Computed values

Li10N3Cl (P-6m2) by HSE06 → computed band gap 2.50 eV
Bi3Rb3S8Sn (R-3m) by HSE06 → computed band gap 1.87 eV
Sr2YbNbO6 (P21/c) by HSE06 → computed band gap 4.87 eV
HfSe2 (R-3m) by GW (G0W0@r²SCAN) → computed band gap 1.38 eV; vs experiment: HfSe2 (P-3m1): band gap 1.24 eV (300 K, transmittance and thermoreflectance)
Au2ScZn3 (P6/mmm) by r2SCAN → computed band gap 0.00 eV
Al2MnTe6Tl3 (C2/m) by r²SCAN+rVV10 → computed band gap 0.00 eV
BrCu2I (I-42d) by HSE06 → computed band gap 2.47 eV
Pd2AgAu (I4/mmm) by r2SCAN → computed band gap 0.00 eV
NASICON-type CsO12P3Zr2 by r2SCAN → computed band gap 5.19 eV
CsRbMgBr4 (P21/m) by r²SCAN+rVV10 → computed band gap 4.78 eV
AsBiCNa2O7 (P21/m) by HSE06 → computed band gap 4.87 eV
B12Co2Na2O21 (C2/c) by r²SCAN+U → computed band gap 3.59 eV